DFT results

[r2SCAN] Ba3MgNb2O9 in P-3m1, at 10 GPa: volume = 12.9 Å³ per atom [experiment: Ba3MgNb2O9 (P-3m1) at ambient pressure: volume 13.64 Å³/atom (diffraction)]
[rigid-ion Morse (force field)] Zn2SnGeO6 in R3: volume = 10.2 Å³ per atom
[r2SCAN] Ga2S3 in R-3c: volume = 18.2 Å³ per atom [experiment: Ga2S3 (Cc): volume 21.34 Å³/atom (294 K, diffraction)]
[PBEsol+D3(BJ)] t-Te, under uniaxial strain of +0.5% in the [1-100] direction: volume = 30.9 Å³ per atom [experiment: unstrained Te (P3221): volume 33.77 Å³/atom (diffraction)]